GGA-PBEsol run on CaEuPdPtGe₆ (Amm2) finished: mixing energy relative to Eu₂PdPtGe₆ and Ca₂PdPtGe₆ in the Amm2 structure = -0.766 meV per atom, polycrystalline Poisson's ratio ν (Hill average) = 0.356, polycrystalline P-wave velocity = 4.052 km s⁻¹, transverse sound velocity v_t of the polycrystalline aggregate = 1.915 km s⁻¹, Debye temperature derived from elastic moduli = 238.0 K
r2SCAN meta-GGA run on ordered Mg₀.₅Cd₀.₅Y (P4mm) finished: heat of formation = -0.2 eV atom⁻¹
MACE-MPA-0 (machine-learned potential) run on TaNiCu₂ (P4mm) (remark: doubtful: it relaxed to a cell whose proportions differ from the given one's by over 8%) finished: K_0 = 145 GPa
vdW-DF3-opt2 run on BaZn₃In (I4mm) finished: mean atomic volume = 24 Å^3/atom
GGA-PBEsol run on ordered In₀.₂₅Al₀.₇₅Sb (I-42m), +1% biaxial strain in the (100) plane finished: computed band gap E_g = 0.9 eV
GGA-PBEsol run on ZrCoNiSi₂ (I-4m2) finished: computed band gap E_g = 0.0 eV
HSE06 hybrid DFT run on ZrMo₃CN₃ (Amm2) finished: DOS near E_F (about ±0.2 eV) = 0.366 states/eV per atom
r2SCAN meta-GGA run on B3 BeSe, +1% biaxial strain in the (001) plane, other dimensions held finished: static k value = 8
GLLB-SC run on delta-GaSe finished: computed band gap E_g = 1.8 eV; vs experiment: GaSe (P63mc): band gap = 3.0 eV (film, 2 layers, 77 K, scanning tunnelling spectroscopy)
CAM-B3LYP run on LaGe₂NbO₈ (I-4) finished: K_0 = 197 GPa
optB88-vdW run on RbIrS₂ (R-3m) finished: mean atomic volume = 21 Å^3/atom
r2SCAN meta-GGA run on Sn₄O (Pm-3m) (remark: without LO-TO splitting) finished: maximum zone-center phonon frequency (no LO-TO splitting) = 81 cm-1
GGA-PBEsol run on In2GaTe2Se (P-3m1) finished: softest optical mode frequency at q = 0 (negative if unstable) = 58.77 cm-1, phonon contribution to the basal-plane electrical resistivity at 300 K = 22.97 μΩ cm, c-axis ρ_e-ph at 300 K = 25.67 μΩ cm, electron-phonon coupling constant λ = 0.738, electron mean free path λ (300 K) = 5.226 nm
r2SCAN meta-GGA run on InAl₄PSb₄ (R3m), on the lattice of GaAl4PSb4 (remark: without LO-TO splitting) finished: maximum zone-center phonon frequency (no LO-TO splitting) = 438 cm-1
SevenNet-0 (machine-learned potential) run on K₃SbSe₃ (R3m) finished: C11 = 9.86 GPa, C12 = 4.37 GPa, C13 = 10.66 GPa, C33 = 23.27 GPa, C44 = 4.15 GPa
r2SCAN meta-GGA run on 3R delafossite YCuO₂ finished: highest Gamma-point phonon wavenumber of the calculated cell = 679.5 cm-1
TPSS run on Hf₂NbSb (P4/mmm) finished: heat of formation = -0.4 eV atom⁻¹
r2SCAN-L run on LaHfNbO₆ (P-31c), +1% biaxial strain in the (0001) plane finished: mean atomic volume = 14 Å^3/atom
SevenNet-l3i5 (machine-learned potential) run on VWO₂ (R-3m) finished: mean atomic volume = 10 Å^3/atom
HSE06 hybrid DFT run on Ti₂V₃Ni (R-3m) finished: softest optical mode frequency at q = 0 (negative if unstable) = 155.4 cm-1
GGA-PBEsol run on KRbTiF₄Cl₂ (Cm) finished: static k value = 9
HSE06+D3 run on BrCl (Cmcm), -1% biaxial strain in the (100) plane finished: mean atomic volume = 32 Å^3/atom
GGA-PBEsol run on NaInCl₄ (I-4) finished: C11 = 2.63 GPa, C12 = 4.51 GPa, C13 = 1.94 GPa, C33 = 2.72 GPa, C44 = 1.55 GPa
GGA-PBEsol run on LaZrAu2Ge2 (P-3m1) finished: heat of formation = -0.7 eV atom⁻¹
DD-r2SCANH run on BaCu₂HfS₄ (I222) finished: computed band gap E_g = 2.7 eV
GW (G0W0 from r2SCAN) run on BaSrZr₂O₆ (I-42m) finished: computed band gap E_g = 5.2 eV
r2SCAN meta-GGA run on InAl₅ (Pmmm) finished: computed band gap E_g = 0.0 eV
HSE06 hybrid DFT run on Ta₄N₃ (I4/mmm), +2.4% uniaxial strain along [001], other dimensions held (remark: without LO-TO splitting) finished: maximum zone-center phonon frequency (no LO-TO splitting) = 574 cm-1
SG4 run on PdPtF₆ (R-3) finished: mean atomic volume = 14 Å^3/atom; vs experiment: volume = 13.11 Å³/atom (diffraction)
GGA-PBEsol run on SrAu₂P (I-4m2) finished: K_0 = 83 GPa
HSE06 hybrid DFT run on R-Nb2O5 (C2/m), -1% uniaxial strain along [001] finished: mean atomic volume = 14 Å^3/atom; vs experiment: unstrained Nb2O5 (C2/m): volume = 14.64 Å³/atom (diffraction)
r2SCAN+SOC run on Mg₃RhGa₂ (Immm), -2% uniaxial strain along [100] finished: DOS near E_F (about ±0.2 eV) = 0.442 states/eV per atom, E_strain = 0.381 meV per atom, uniaxial stress (tension positive) = -0.329 GPa